Within PET-OMat-S+D3(BJ) (machine-learned potential), GaS (space group No. 186) is found to have a volume per atom of 21.4 Å³/atom. In experiments on GaS (P63/mmc), the volume is 21.57 Å³/atom (diffraction).

NaLaSn2O6 (space group Fm-3m) was studied in rSCAN, where its volume per atom equals 13.1 Å³/atom.

Within r2SCAN+D4, Mg (space group No. 225) is found to have a volume per atom of 22.5 Å³/atom. As measured, Mg (P63/mmc) has a volume of 23.79 Å³/atom (diffraction).

ordered BTa₀.₅Nb₀.₅O₄ (space group No. 119) was studied in MACE-MPA-0 (machine-learned potential), where its volume per atom equals 9.1 Å³/atom.

Ga2SeS (space group Pmn21) was studied in DFT-PBEsol, where its volume per atom equals 21.1 Å³/atom.

MgInAlO4 (space group Imma) (-2% uniaxial strain along [001]) was studied in DFT-PBEsol, where its volume per atom equals 11.1 Å³/atom.

Within DFT-PBEsol, Zn₂CdSe₃ (space group No. 186) is found to have a volume per atom of 24.2 Å³/atom.

Within DFT-PBEsol, ordered BaZr₀.₅Ti₀.₅O₃ (space group No. 225) is found to have a volume per atom of 13.6 Å³/atom.

Within rev-vdW-DF2, V₂SbTe₂ (space group No. 194) is found to have a volume per atom of 23.3 Å³/atom.

CoCuZnAl (space group P4mm) (at 8 GPa) was studied in DFT-PBE, where its volume per atom equals 11.8 Å³/atom.

NbKO₃ (space group No. 38) (-1% (100) biaxial strain) was studied in PET-OMat-S (machine-learned potential), where its volume per atom equals 13.5 Å³/atom. In experiments on unstrained NbKO3 (Amm2), the volume is 12.94 Å³/atom (diffraction).

Within PET-OMat-S+D3(BJ) (machine-learned potential), ordered In₀.₂₅Ga₀.₇₅N (space group No. 38) (-1.5% (010) biaxial strain) is found to have a volume per atom of 12.3 Å³/atom.

Within PET-OMat-S (machine-learned potential), Ta₄N₅ (space group No. 87) is found to have a volume per atom of 11.3 Å³/atom.

AlScYN₃ (space group No. 44) (at p = 4 GPa) was studied in BLYP, where its volume per atom equals 11.8 Å³/atom.

IrBa₂O₄ (space group No. 139) (uniaxially strained by -1.5% along [100]) was studied in MACE-MPA-0 (machine-learned potential), where its volume per atom equals 15.9 Å³/atom.

Within GFN1-xTB (tight binding), Ge₅Si (space group No. 164) is found to have a volume per atom of 23.9 Å³/atom.

Within DFT-PBE, ordered W₀.₂₅Mo₀.₇₅C (space group No. 25) (+0.8% (001) biaxial strain) is found to have a volume per atom of 10.6 Å³/atom.

Within DFT-PBE, cementite (Fe₃C) (space group No. 62) (uniaxially strained by +1% along [001]) is found to have a volume per atom of 9.6 Å³/atom. Measurements on unstrained Fe3C (Pnma) find a volume of 9.69 Å³/atom (280 K, diffraction).

NiPtCoRu (space group No. 47) was studied in PET-OMat-S (machine-learned potential) (remark: not the ground state), where its volume per atom equals 12.9 Å³/atom.

Within MACE-MPA-0 (machine-learned potential), wurtzite AlSb is found to have a volume per atom of 29.9 Å³/atom. In experiments on AlSb (F-43m), the volume is 28.86 Å³/atom (diffraction).

4H-GeC (space group P63mc) (+2% biaxial strain in the (0001) plane) was studied in MACE-MPA-0 (machine-learned potential), where its volume per atom equals 12.8 Å³/atom.

AlGe₂TaO₆ (space group No. 225) was studied in MACE-MPA-0 (machine-learned potential), where its volume per atom equals 11.6 Å³/atom.

Cr₂F₅ (space group No. 15) (uniaxially strained by -2.25% along [010]) was studied in revPBE, where its volume per atom equals 13.2 Å³/atom. In the lab, unstrained Cr2F5 (C2/c) shows a volume of 12.85 Å³/atom (diffraction).

PbBa₂GeF₁₂ (space group No. 12) (uniaxially strained by -4.5% along [010]) was studied in PW91, where its volume per atom equals 15.6 Å³/atom.